[LDA] CuAu-ordered GaP0.5As0.5, Si-on-Ga substitution (Si_{Ga}), 12.5% Si doping, +1% biaxial strain in the (001) plane: calculated widest DOS gap near the Fermi level EF = 0.501 eV, calculated energy gap between occupied and unoccupied states = 0.000 eV; vs expt.: undoped GaP0.5As0.5 (alloy, F-43m): band gap = 2.0 eV (300 K)
[LDA] TiNiGe(010) surface (Pnma, orthorhombic), 5.6 Å thin film: work function = 4.50 eV
[PBEsol] K2CdSiTe4, (100)-oriented slab, slab thickness of about 13 Å, indexed in the ordered cell, Te atoms nearest the surface replaced with Se: mean NN distance = 2.749 angstrom, thickness excluding van der Waals radii = 10.85 angstrom, distance from a substituted site to the nearest host atom in the film = 2.302 angstrom
[r2SCAN+rVV10] PbAt2 (R-3m, rhombohedral), atomically thin sheet, thickness of 3 layers: calculated band gap = 2.07 eV